Computed values

crystal & symmetry & theory & remark & calculated electronic band gap [eV] & measured \\
\hline
cubic PtGeTe & No. 198 & HSE06 & - & 0.53 & - \\
tetragonal V3SiB6O12NI & No. 120 & r2SCAN+U & - & 1.65 & - \\
tetragonal Sr4Sb2Se & No. 122 & DD-r2SCANH with spin-orbit coupling & - & 1.95 & - \\
tetragonal Be2GeSiN4 & No. 115 & HSE06 & - & 4.66 & - \\
rhombohedral (SF3)(BF4) (trifluorosulfonium tetrafluoroborate) & No. 160 & HSE06 & - & 7.82 & - \\
rhombohedral LiAu2 & No. 166 & rev-vdW-DF2 & - & 0.00 & - \\
monoclinic CuAgP4 & No. 7 & HSE06 & - & 1.39 & - \\
cubic Cu6GeAs & No. 225 & LDA & - & 0.00 & - \\
monoclinic Ca2SmTaO6 & No. 4 & r2SCAN & 4f levels left out & 5.00 & - \\
monoclinic PaNbO5 & No. 12 & HSE06 & - & 4.34 & - \\
K10Ge(PO4)4 & P1 & r2SCAN & - & 4.71 & - \\
luzonite-type In3GaAs4 & P-43m & HSE06 & - & 0.58 & In0.75Ga0.25As (alloy, F-43m): band gap = 0.57 eV (12 K, band-to-band photoluminescence peak) \\